## RbCsK3F5 in Cm
HSE06 results
Voigt–Reuss–Hill shear modulus: 14.43 GPa
E_VRH: 36.73 GPa
highest Gamma-point phonon wavenumber of the calculated cell: 246.3 1/cm
E_mix (ref. RbK4F5 and RbCs4F5, both C2/m): 13.96 meV per atom
Poisson's ratio from the Hill-averaged bulk and shear moduli: 0.273
polycrystalline longitudinal elastic wave velocity vl: 3.750 km/s

## tetragonal VRhZn in P4/nmm, No. 129
optB88-vdW results
theoretical VBM–CBM gap: 0.00 eV

## tetragonal YPt2Cu in I4/mmm, No. 139
r²SCAN+SOC results
E_f: -0.77 eV per atom

## orthorhombic elemental selenium (Se) in Cmme, No. 67
HSE06+D3 results
density: 4.176 g/cc
mean distance to the closest neighbouring atom: 2.145 angstrom
a-axis length: 4.185 angstrom
unit-cell edge length b: 10.53 angstrom
c-axis lattice parameter: 5.701 angstrom
mean distance between the Se site and its first-shell neighbors: 2.145 angstrom
lab value: Se (hexagonal-rhombohedral, gray, P3121): density = 4.8 g/cm³

## trirutile-type magnesium ditantalate, +3% (001) biaxial strain
revTPSS results
theoretical minimum direct band gap: 2.873 eV
lab value: MgTa2O6 (P42/mnm): optical gap = 4.28 eV (at an unstated temperature, from the absorption edge in transmission, on a single crystal)

## tetragonal Ba4Zn in I4/m, No. 87
PET-OMAD-S (machine-learned potential) results
stiffness matrix element C44: 8.37 GPa
Poisson's ratio from the Hill-averaged bulk and shear moduli: 0.207
polycrystalline longitudinal elastic wave velocity vl: 2.080 km/s
transverse acoustic velocity vT in polycrystalline form: 1.265 km/s
Debye temperature (elastic): 115.4 K

## Rb3AuCl2 in I4/mmm
AM05 results
E_f: -1.30 eV per atom

## tetragonal Mn2CoZn in P4mm, No. 99
HSE12s results
remark: doubtful; without LO-TO splitting
maximum zone-center phonon frequency (no LO-TO splitting): 211 1/cm

## rhombohedral CaB2HfO6 in R-3c, No. 167, -2.4% (0001) biaxial strain
r2SCAN results
wavenumber of the lowest-lying optical phonon at the Brillouin zone centre (negative if imaginary): 48.06 1/cm
average high-frequency dielectric constant: 3.181
n_avg (long-wavelength limit, mean over directions): 1.784
signed birefringence (nε − nω): -0.092

## CdI2-type silicon(IV) sulfide
r²SCAN+D4 results
average volume per atom: 18.3 Å³ per atom
lab value: SiS2 (I-42d): volume = 21.34 Å³/atom (diffraction)

## AgAlSe2 in P-4m2
PBEsol results
average volume per atom: 24.1 Å³ per atom
lab value: AgAlSe2 (I-42d): volume = 23.83 Å³/atom (diffraction)

## tetragonal ordered KNa0.5Li0.5S in P-4m2, No. 115
PBEsol results
static dielectric constant κ: 10.0

## monoclinic Pd4AuSn in C2/m, No. 12, [001] axis strained uniaxially by -1.5%
r2SCAN results
average volume per atom: 16.0 Å³ per atom

## hexagonal Zr3Ir2RhAl3 in P-62m, No. 189
TM results
average volume per atom: 17.0 Å³ per atom

## tetragonal Co3Al2Si in P4/mmm, No. 123
LDA results
theoretical VBM–CBM gap: 0.00 eV

## rhombohedral CsScS2 in R-3m, No. 166
vdW-DF2 results
average volume per atom: 27.6 Å³ per atom

## orthorhombic ScIrGa2 in Cmcm, No. 63, [010] axis strained uniaxially by -1.5%
r2SCAN results
a-axis length: 4.201 angstrom
unit-cell edge length b: 9.493 angstrom
c-axis lattice parameter: 6.675 angstrom
density: 9.396 g/cc
mean distance to the closest neighbouring atom: 2.581 angstrom
shortest Ga–neighbor distance in the first coordination shell: 2.534 angstrom

## triclinic ordered Ba2GeSe0.5S3.5 in P1, No. 1
r2SCAN results
highest Gamma-point phonon wavenumber of the calculated cell: 401.5 1/cm

## tetragonal LaC in I4/mmm, No. 139
LDA results
average volume per atom: 19.2 Å³ per atom

## hexagonal Ta3N in P-6m2, No. 187
optB88-vdW results
E_f: -0.57 eV per atom

## hexagonal PdNiP in P-62m, No. 189
r2SCAN results
average volume per atom: 12.5 Å³ per atom

## tetragonal CaScGa in P4/nmm, No. 129
vdW-DF3-opt2 results
D(E) averaged from about 0.2 eV below to about 0.2 eV above EF: 0.686 states/eV per atom

## monoclinic PbCdSn2Se4 in P2/m, No. 10, -0.8% (001) biaxial strain
LDA results
strain energy Es: 0.825 meV per atom
mean in-plane stress (negative in compression): -0.663 GPa

## trigonal NbMoSeTe3 in P3m1, No. 156, -1.5% (0001) biaxial strain
r²SCAN+rVV10 results
wavenumber of the lowest-lying optical phonon at the Brillouin zone centre (negative if imaginary): 22.36 1/cm

## hexagonal MgRhGa in P-62m, No. 189
PET-MAD-S 1.6 (machine-learned potential) results
E_f: -0.54 eV per atom

## CsAuZnSe2 in Cmme
PBEsol results
remark: without LO-TO splitting
maximum zone-center phonon frequency (no LO-TO splitting): 230 1/cm

## monoclinic Na3InP2O8 in C2/m, No. 12
r2SCAN results
theoretical minimum direct band gap: 4.529 eV

## chalcopyrite zinc tin diarsenide in I-42d, No. 122, uniaxial strain ∥ [001]: -2.4%, transverse dimensions constant
evGW0@r²SCAN results
theoretical minimum direct band gap: 0.721 eV
lab value: unstrained ZnSnAs2 (I-42d): band gap = 0.59 eV (single crystal)

## CaMg2Pd3 in P4/mmm
r2SCAN results
remark: doubtful
D(E) averaged from about 0.2 eV below to about 0.2 eV above EF: 0.345 states/eV per atom

## tetragonal Ba2PtH4 in I4/mmm, No. 139
LDA results
E_f: -0.67 eV per atom

## rhombohedral In3BP4 in R3m, No. 160
HISS results
average volume per atom: 21.8 Å³ per atom

## rhombohedral cobalt zirconium hexafluoride (CoZrF6) in R-3, No. 148
SevenNet-l3i5 (machine-learned potential) results
remark: doubtful
average volume per atom: 17.0 Å³ per atom
lab value: volume = 15.07 Å³/atom (diffraction)